When LiBi8InTe14 (space group P2/m) is calculated with PET-OMat-S+D3(BJ) (machine-learned potential) (remark: without LO-TO splitting), the top zone-centre optical mode is 241 cm⁻¹.
When Zr5Al2C3 (space group R-3m) is calculated with PET-OMAD-S (machine-learned potential) (remark: without LO-TO splitting), the top zone-centre optical mode is 577 cm⁻¹.
When sinoite (Si2N2O) (-2% strain applied along the [100] axis) is calculated with PET-OMat-S (machine-learned potential) (remark: without LO-TO splitting), the top zone-centre optical mode is 1068 cm⁻¹.
Experiment gives unstrained Cs2AgBiCl6 (Fm-3m) a highest zone-centre phonon of 280 cm⁻¹ (single crystal, Raman spectroscopy at 532 nm). When Cs2AgBiCl6 (space group Fm-3m) (on the lattice of Cs2AgInCl6) is calculated with GGA-PBEsol (remark: without LO-TO splitting), the top zone-centre optical mode is 316 cm⁻¹.
When La2ScFeO6 (space group P4/mmm) is calculated with MACE-MPA-0 (machine-learned potential) (remark: without LO-TO splitting), the top zone-centre optical mode is 664 cm⁻¹.
We ran MACE-MPA-0+D3(BJ) (machine-learned potential) on ordered Cd0.5Zn0.5Te (space group P-4m2) (remark: without LO-TO splitting) and found that its top zone-centre optical mode is 169 cm⁻¹.
When ordered NbAs0.5P0.5 (space group Imm2) (biaxially strained by -1% in the (001) plane) is calculated with GGA-PBE (remark: without LO-TO splitting), the top zone-centre optical mode is 372 cm⁻¹.
When Ga2AlAs3 (space group Imm2) (+0.8% biaxial strain in the (001) plane) is calculated with PET-OMat-S (machine-learned potential) (remark: without LO-TO splitting), the top zone-centre optical mode is 341 cm⁻¹.
When Tl3ClBr2 (space group P-6m2) (-1.2% biaxial strain in the (0001) plane) is calculated with GGA-PBE (remark: without LO-TO splitting), the top zone-centre optical mode is 135 cm⁻¹.
When CdSn2MgO4 (space group Imm2) is calculated with MACE-MPA-0 (machine-learned potential) (remark: without LO-TO splitting), the top zone-centre optical mode is 509 cm⁻¹.
We ran SevenNet-l3i5 (machine-learned potential) on PdCoPt3Ni3 (space group P-4m2) (remark: without LO-TO splitting) and found that its top zone-centre optical mode is 266 cm⁻¹.
When In3Au5Se4 (space group C2/m) is calculated with MACE-MPA-0 (machine-learned potential) (remark: without LO-TO splitting), the top zone-centre optical mode is 228 cm⁻¹.